DFT results

At the r²SCAN level, Heusler Co2TaGa (spin-restricted) shows a mean atomic volume of 13 A^3/atom. In the lab, Co2TaGa (Fm-3m) shows a volume of 12.99 Å³/atom (diffraction).